Computed values

According to LDA, W6C5 in C2/m (+1% uniaxial strain along [100]) has a volume of 10.7 Å³/atom.
According to r2SCAN, LaCa2CP in P4mm, tetragonal has a volume of 25.6 Å³/atom.
According to PBEsol, B2NAs in P-4m2 has a volume of 9.5 Å³/atom.
According to optB88-vdW, CaCu5-type Cu5Y in P6/mmm, hexagonal (-1% isotropic strain within the (0001) plane) has a volume of 14.5 Å³/atom. Measurements on unstrained Cu5Y (P6/mmm) find a volume of 14.81 Å³/atom (diffraction).
According to PBEsol, V2H in C2/m, monoclinic (+1% isotropic strain within the (001) plane) has a volume of 9.4 Å³/atom.
At the PET-OMat-S (machine-learned potential) level, LiFeC2O6 in R32 (-0.75% uniaxial strain along [0001]) shows a volume of 10.0 Å³/atom.
At the PBE level, MnNiGeSn in F-43m shows a volume of 16.8 Å³/atom.
At the LDA level, GaN in P-6m2, hexagonal shows a volume of 9.8 Å³/atom. Experimentally, GaN (P63mc) has a volume of 11.52 Å³/atom (diffraction).
At the PET-OMat-S+D3(BJ) (machine-learned potential) level, t-Te (-1.6% isotropic strain within the (0001) plane) shows a volume of 32.4 Å³/atom. In experiments on unstrained Te (P3121), the volume is 33.94 Å³/atom (diffraction).
According to PET-MAD-S 1.6 (machine-learned potential), Ta2Nb3As5 in C2/m (at 12 GPa) (remark: doubtful: the cells may differ in a second way, such as a distortion that only some of them made, so their differences needn't come from the stated change) has a volume of 16.4 Å³/atom.
According to PBE, IrRu in P-6m2, hexagonal has a volume of 14.1 Å³/atom.
At the PET-OMat-S (machine-learned potential) level, Ni2PtRuGe4 in Pm, monoclinic (+1.5% isotropic strain within the (010) plane) shows a volume of 14.9 Å³/atom.
At the LDA level, GeY2S4 in I-4m2, tetragonal shows a volume of 22.1 Å³/atom.
At the PBEsol level, Pb3Si4Ge7 in Cm shows a volume of 25.1 Å³/atom.
At the PBEsol level, AgZn2GaO4 in P2/m (-1.2% uniaxial strain along [001]) shows a volume of 11.2 Å³/atom.
At the LDA level, In4ISe2S in Cm, monoclinic (P = 1 GPa) shows a volume of 26.4 Å³/atom.